Computed values

compound & symmetry & system & theory & remark & result & observed \\
\hline
white tin (tin) & - & -2% isotropic strain within the (110) plane & PBEsol & without LO-TO splitting & highest phonon wavenumber at q = 0 (without LO–TO splitting) 135 cm^-1 & unstrained Sn (beta-Sn, body-centred tetragonal, I41/amd): highest zone-centre phonon = 125.1 cm⁻¹ (300 K, Raman scattering) \\
hexagonal Pd$_{5}$Mg & #189 & - & PET-MAD-S 1.6 (machine-learned potential) & - & formation enthalpy -0.33 eV atom⁻¹ & - \\
trigonal RbLiHfF$_{6}$ & #149 & - & PBEsol & - & K$_{0}$ 25 GPa & - \\
In2Al2PSb3 & R3m & - & r2SCAN+D3(BJ) & - & DOS within ~0.2 eV of E$_{F}$ 0.031 states/eV per atom & - \\